At the r²SCAN0 level, wurtzite zinc polonide shows an average volume per atom of 31.3 Å^3/atom. In experiments on ZnPo (F-43m), the volume is 31.39 Å³/atom (diffraction).